Calculated properties

PdPt5Ag2 (Immm), +0.8% uniaxial strain along [001]
functional: r2SCAN+SOC
electronic density of states near the Fermi level (within about 0.2 eV): 0.855 states/eV per atom

trigonal Ta₂Si₃C₅ (#156), -1.5% [0001] uniaxial strain
functional: hybrid DFT (HSE06)
electronic density of states near the Fermi level (within about 0.2 eV): 0.232 states/eV per atom
elastic strain energy: 3.074 meV/atom
stress along the uniaxial loading direction (positive for tension): -5.567 GPa

cubic TiTaNbIr (#216), (001)-plane biaxial strain: -1%
functional: WC
electronic density of states near the Fermi level (within about 0.2 eV): 0.729 states/eV per atom
avg. Fermi velocity vF: 3.702 10⁵ m/s
elastic strain energy: 3.781 meV/atom
mean in-plane stress (negative in compression): -3.949 GPa

TaNbN (P4/nmm)
functional: DFT (r2SCAN)
electronic density of states near the Fermi level (within about 0.2 eV): 0.527 states/eV per atom
modulus of rigidity (Hill average): 114.6 GPa
E_Hill: 301.0 GPa
c11: 455.4 GPa
c12: 175.3 GPa
c13: 189.4 GPa

Ca2Cu3Si (R-3m), on the lattice of Ca2Ir3Si
functional: hybrid DFT (HSE06)
electronic density of states near the Fermi level (within about 0.2 eV): 0.355 states/eV per atom

Heusler MnCo₂Ge
functional: DFT (LDA)
electronic density of states near the Fermi level (within about 0.2 eV): 0.346 states/eV per atom
avg. Fermi velocity vF: 4.738 10⁵ m/s
DOS spin polarization near EF: 84.72 %
largest local magnetic moment (spin contribution): 2.878 μ_B
expt.: ordered moment 3.61 μB (for Mn, spin moment, neutron scattering)

tetragonal ScZrRuCo (#99), +2.4% biaxial strain in (100), no Poisson relaxation
functional: optPBE-vdW
electronic density of states near the Fermi level (within about 0.2 eV): 0.461 states/eV per atom
avg. Fermi velocity vF: 3.207 10⁵ m/s
elastic strain energy: 19.35 meV/atom
mean in-plane stress (negative in compression): 7.594 GPa

rhombohedral La₂PtAl₃ (#166), pressure: 1 GPa
functional: r2SCAN+SOC
electronic density of states near the Fermi level (within about 0.2 eV): 0.500 states/eV per atom

hexagonal LaNiBi (#194), at the lattice parameters of LaNiSb
functional: DFT (r2SCAN)
electronic density of states near the Fermi level (within about 0.2 eV): 0.456 states/eV per atom
largest local magnetic moment (spin contribution): 0.000 μ_B

rocksalt hafnium nitride, (111)-plane biaxial strain: -1%
functional: r2SCAN+D3(BJ)-ATM+SOC
electronic density of states near the Fermi level (within about 0.2 eV): 0.284 states/eV per atom
avg. Fermi velocity vF: 11.22 10⁵ m/s
direction-averaged ωp: 9.256 eV
Drude ħω_p (ab-plane component): 9.253 eV
intraband plasma frequency ωp (E ∥ c): 9.261 eV
direction-averaged resistivity scaling figure of merit (ρ0λ): 6.833 10⁻¹⁶ Ω m²
expt.: HfN (Fm-3m): plasma energy 7.3 eV (film, 295 K, Drude-Lorentz fit to published optical spectra), plasma energy 8.09 eV (film, 295 K, Drude-Lorentz fit to published optical spectra)

Heusler TiCo₂Sn
functional: MS1
electronic density of states near the Fermi level (within about 0.2 eV): 0.218 states/eV per atom
avg. Fermi velocity vF: 4.673 10⁵ m/s
DOS spin polarization near EF: 98.61 %
largest local magnetic moment (spin contribution): 1.211 μ_B
expt.: ordered moment 1.03 μB (for Co, Moment per Co)

tetragonal Cu₄Si (#87), ε = +2.25% along [001], all other strain components zero
functional: DFT-PBEsol
electronic density of states near the Fermi level (within about 0.2 eV): 0.267 states/eV per atom
elastic strain energy: 3.785 meV/atom
stress along the uniaxial loading direction (positive for tension): 4.562 GPa

tetragonal Nb₇Au (#123)
functional: DFT-PBEsol
electronic density of states near the Fermi level (within about 0.2 eV): 0.885 states/eV per atom
modulus of rigidity (Hill average): 47.93 GPa
E_Hill: 132.6 GPa
c11: 262.6 GPa
c12: 153.7 GPa
c13: 148.9 GPa

cubic Ni₄TiGe₃ (#229)
functional: DFT-PBEsol
electronic density of states near the Fermi level (within about 0.2 eV): 0.716 states/eV per atom

tetragonal TaRhPt₂ (#123)
functional: DFT (LDA)
electronic density of states near the Fermi level (within about 0.2 eV): 0.278 states/eV per atom
avg. Fermi velocity vF: 3.472 10⁵ m/s

PtNi2Si4 (R-3m)
functional: r2SCAN+rVV10
electronic density of states near the Fermi level (within about 0.2 eV): 0.255 states/eV per atom